Formula & Symmetry & System & Functional & Remark & Calculated band gap [eV] & experiment \\
\hline
BaHfWN4 & P21/m & - & mTASK & - & 3.03 & - \\
IrRu3O8 & Immm & - & vdW-DF3-opt2 & - & 0.00 & - \\
Ca3Mg3In2Ga (10-10) surface & P-62m & slab thickness = 13.7 Å & HSE06 hybrid DFT & - & 0.00 & - \\
SrPtAuAl5 & Imm2 & - & DFT (PBEsol) & - & 0.00 & - \\
InGaS2 & C2/c & - & HSE06 hybrid DFT & - & 1.42 & - \\
WSSe & Pnnm & - & sX-LDA & - & 1.19 & WSSe (P3m1): optical gap = 1.9 eV (film, 1 layer, 0 K, photoluminescence) \\
LaZnAs2 & P4/nmm & - & HSE06 hybrid DFT & - & 0.00 & - \\
Zn3SSeTe (100) surface & Imm2 & slab thickness = 4.0 Å & r2SCAN+D3(BJ) & - & 2.36 & - \\
ytterbium dodecaboride (001) surface & Fm-3m & slab thickness = 7.5 Å & HSE06 hybrid DFT & 4f levels left out & 0.00 & bulk YbB12 (Fm-3m): optical gap = 0.03 eV (approximate, low-temperature Kondo semiconducting state, optical conductivity) \\
AuCu2Zn & - & (100) slab, about 8 Å thick, with mercury in place of the outermost gold & DFT (PBEsol) & - & 0.00 & - \\
PtSSe & P-3m1 & two-dimensional (2D) nanosheet, 2-layer-thick film & HSE06+D3(BJ) & - & 1.24 & - \\
Sr2Ti2AsSbOF2 (100) surface & I4mm & slab thickness = 6.1 Å & r2SCAN meta-GGA & - & 0.00 & - \\
Sr2NiBiO6 & I4/mmm & - & vdW-DF2 & - & 0.00 & - \\
BeCd3S2Te2 (11-20) surface & R3m & slab thickness = 4.2 Å & DFT (PBEsol) & - & 2.29 & - \\
SrMgIn3 & I-4m2 & - & HISS & - & 0.00 & - \\
ZrMoO4 & Cmmm & - & PBEsol+DMFT & - & 0.00 & - \\
HfNH (110) surface & F-43m & slab thickness = 8.7 Å & DFT (PBEsol) & - & 1.57 & - \\
ordered YGa0.2Al0.8 & P4/mmm & - & HSE06 hybrid DFT & - & 0.00 & - \\
Mo2ReSSe5 & Cm & sheet, 1 layer & r2SCAN+D3(BJ) & - & 0.00 & - \\
Cd2MgZnO4 & P1 & - & WC & - & 0.44 & - \\
La3GeN & P4/mbm & - & HSE06 hybrid DFT & - & 0.00 & - \\
Ti4TaAl5 (110) surface & P2/m & slab thickness = 10.3 Å & HSE06 hybrid DFT & - & 0.00 & - \\
Li4H16AsP3C4O12 & P1 & - & HSE06+D3 & - & 7.14 & - \\
KAg3Te2 & C2/m & - & MS-B86bl & - & 0.40 & - \\
tin arsenide (10-10) surface & P63/mmc & slab thickness = 13.7 Å & PBEsol+D3(BJ) & - & 0.00 & - \\
Cs3Rb2AuBi2 & R-3m & - & HISS & - & 1.17 & - \\
Mg2HgZn2Se5 & I-4m2 & - & HSEsol & - & 1.76 & - \\
V3Mo3Si2 & R32 & (10-10) surface, 3.9 Å film & r2SCAN meta-GGA & - & 0.00 & - \\
La6RhCo2 (11-20) surface & P-31m & slab thickness = 3.5 Å & HISS & - & 0.00 & - \\
ordered GeSe0.75Te0.25 & P21/m & two-dimensional (2D) nanosheet, 2-layer-thick film & mBEEF & - & 1.25 & - \\
NbPd (110) surface & P4/mmm & slab thickness = 5.9 Å & BLYP & - & 0.00 & - \\
In4NAs2Sb & Cm & - & r2SCAN meta-GGA & - & 0.00 & - \\